formula, symmetry, case, theory, remark, result, expt.
Al5NP3As, R3m, -, revM06, -, computed energy band gap 2.19 eV, -
MgLu3O, Pm-3m, -, HSE, -, lowest optical phonon frequency at Γ (imaginary shown as negative) 101.1 1/cm, -
CaHgC4N4S4, No. 82, -, HSE, -, computed energy band gap 3.42 eV, -
AlVO4, No. 13, -, DFT-LDA, -, average volume per atom 8.9 Å³ per atom, -
TiMnRhPb, No. 216, -, GGA-PBEsol, without LO-TO splitting, ω_max(Γ) 221 1/cm, -
In4GeS3, No. 139, -, HSE12, -, bulk modulus 69 GPa, -
CdWN2, P63mc, -, GGA-PBEsol, -, lowest optical phonon frequency at Γ (imaginary shown as negative) 32.33 1/cm, -
NbRh3, Pm-3m, -3% biaxial strain in the (110) plane, r²SCAN, -, density ρ 12.00 g/cm3; mean nearest-neighbor separation 2.652 Å; smallest first-neighbour distance of rhodium 2.652 Å; maximum first-shell bond length around rhodium 2.794 Å; perpendicular strain ε_⊥ along the (110) normal 2.198 %, -
LaScCu2O2Te2, No. 99, -, HSE, without LO-TO splitting, ω_max(Γ) 456 1/cm, -
2H delafossite AgAlO2, -, +2.25% uniaxial strain along [1-100], HSE, -, computed lowest direct bandgap 4.140 eV, -
ZrAlC2, No. 123, -, HSE, -, computed energy band gap 0.00 eV, -
SrSeO4, No. 141, -, PET-OMAD-S (machine-learned potential), -, orientation-averaged phonon thermal conductivity at 300 K 4.250 W/mK; phonon thermal conductivity κ_ph in the plane normal to c at 300 K 2.925 W/mK; κ_L along the c axis at 300 K 6.901 W/mK; directionally averaged lattice thermal conductivity at 300 K without isotope scattering 4.284 W/mK, -
CsMgZnBO3Br2, No. 146, -, LDA+U, -, effective mass of electrons 0.41 m₀, -
Ti2Cu5Pd, I4/mmm, -, PBEsol+DMFT, -, maximum dynamically screened moment of a d shell in the paramagnetic state 0.719 μ_B; largest instantaneous d-electron local moment 1.750 μ_B; quasi-particle mass in units of the bare band mass 1.452, -
CoIrNi4Cu2, No. 139, -, GGA-PBEsol, -, bulk modulus 223 GPa, -
MgZn2S3, I-4m2, at 1 GPa, B1WC, -, computed energy band gap 3.54 eV, -
TaTe2H, No. 160, -, DFT-LDA, -, stiffness matrix element C33 43.15 GPa; stiffness matrix element C44 17.10 GPa; Poisson's ratio (Hill) 0.208, -
Pb2CdS2Se, No. 164, -, GLLB-SC, -, computed energy band gap 1.32 eV, -
CsCl-type CoSi, Pm-3m, -, GGA-PBEsol, -, density of states within about 0.2 eV of the Fermi energy 0.896 states/eV per atom; average electron speed at the Fermi level 2.575 10⁵ m/s; spin polarization near E_F -54.35 %; largest on-site spin moment 0.482 μ_B, -
Ta3NbW4, No. 65, -, HSE, doubtful: it includes the strain energy of another functional's geometry, formation energy -0.08 eV/atom, -
MgHgS2, P3m1, +0.75% uniaxial strain along [1-100], HSE, -, computed lowest direct bandgap 1.490 eV; strain energy 0.227 meV per atom; axial stress under uniaxial loading (tensile positive) 0.400 GPa, -
BaNiSn2, No. 166, -, DFT-LDA, -, formation energy -0.53 eV/atom, -
Sn3SSe5, No. 146, +2.4% shear strain between [1-100] and [11-20], MACE-MPA-0+D3(BJ) (machine-learned potential), without LO-TO splitting, ω_max(Γ) 271 1/cm, -
CaCd2ZnTe4, No. 160, -, r²SCAN, -, effective mass of electrons 0.14 m₀, -
LiRhTe2, No. 166, -, HSE, -, formation energy -0.73 eV/atom, -
PdBi2, No. 205, -, HSE12, -, computed energy band gap 0.00 eV, "PdBi2 (C2/m): band gap 0 eV (a metal, no gap)"
ScWN3, No. 11, -, GGA-PBEsol, -, a 5.294 Å; length of lattice vector b 3.447 Å; lattice constant c 7.883 Å; density ρ 6.569 g/cm3; mean nearest-neighbor separation 1.902 Å; conventional unit-cell parameter β 107.9 deg, -
PtSe, No. 131, on the lattice of PtS, r²SCAN, -, mean nearest-neighbor separation 2.322 Å; mean distance d_avg of the 4 nearest atoms from the Se site 2.322 Å, -
Sr2SI2, No. 164, -, vdW-DF2, -, formation energy -2.20 eV/atom, -
SnSiSe3, No. 148, -, vdW-DF3-opt1, -, formation energy -0.26 eV/atom, -
LiHfPtIn, No. 216, -, GGA-PBEsol, -, lowest optical phonon frequency at Γ (imaginary shown as negative) 138.9 1/cm; average high-frequency dielectric constant 16.95; directionally averaged long-wavelength refractive index 4.117; birefringence (n_e − n_o) 0.000, -
Mg2LaCdP3, P63/mmc, on the lattice of Mg2LaZnP3, GGA-PBEsol, -, computed energy band gap 0.00 eV, -